formula & space group & case & functional & remark & result & observed \\
\hline
SrSnO3 & R-3c & (11-20) surface, 5.8 Å film & HISS & - & ionization energy 7.17 eV & SrSnO3 (Pnma): ionisation energy = 7.923 eV (film, 11 nm, in situ UPS) \\
Na$_2$CdSnBr$_6$ & #146 & neutral Br-on-Na antisite (Br$_{\mathrm{Na}}$) (site 1 of 2), 30 atoms/cell & hybrid DFT (HSE06) & - & calculated max. energy gap near E$_F$ 2.386 eV; calculated energy gap between occupied and unoccupied states 2.386 eV & - \\
Pd$_2$NiTe$_2$ & #72 & (010) slab, slab thickness = 5.6 Å & r2SCAN+rVV10 & - & work function φ 4.65 eV & - \\
Ti$_3$CrCN$_3$ & #160 & - & vdW-DF-cx & doubtful: it includes the strain energy of another functional's geometry & ΔH$_f$ -1.38 eV/atom & - \\
ScGaAl6N8 & Pm & neutral N vacancy (site 4 of 8), 32-atom cell, from the pure elements & DFT-PBEsol & - & formation enthalpy 4.28 eV & - \\
Ti$_4$MoCo$_3$ & #123 & Zr substitutional on Ti (Zr$_{\mathrm{Ti}}$) (next to 4 Co, 4 Mo and 6 Ti), substituted fraction x = 1/16 & DFT (r2SCAN) & - & a-axis length 3.048 Å; unit-cell edge length c 11.87 Å; doped-site bond distance d$_{avg}$, averaged over the 14 nearest neighbours 2.864 Å; volume change per atom 1.348 % & - \\
La2Fe3CoAs2N2 & Cm & - & DFT-PBEsol & - & net magnetic moment μ 0.00 μB per atom & - \\
Ga$_6$PSb$_5$ & #156 & neutral Ga-site vacancy (V$_{\mathrm{Ga}}$) (site 6 of 6), supercell size: 36 atoms, reference: pure elements & SevenNet-0 (machine-learned potential) & - & formation enthalpy 1.14 eV & - \\
orthorhombic tungsten monoboride & - & (100) slab, slab thickness = 9.5 Å & DFT (LDA) & doubtful: it includes the strain energy of another functional's geometry & surface formation energy 4.34 J m⁻² & - \\
Ga$_2$Al$_2$BAs$_5$ & #160 & Si substitutional on Al (Si$_{\mathrm{Al}}$) (site 2 of 2), substituted fraction x = 1/8 & DFT (r2SCAN) & - & a-axis length 3.904 Å; unit-cell edge length c 47.77 Å; doped-site bond distance d$_{avg}$, averaged over the 4 nearest neighbours 2.384 Å; volume change per atom -0.186 % & - \\
orthorhombic barium indate & - & Pb substitutional on In (Pb$_{\mathrm{In}}$) (6-fold site), substituted fraction x = 1/8 & vdW-DF-C09 & doubtful: it includes the strain energy of another functional's geometry & substitution energy 1.99 eV & - \\
MnP-type zirconium monotelluride & - & - & DFT-PBEsol & - & volume per atom 23.7 Å3/atom & volume = 24.20 Å³/atom (293 K, diffraction) \\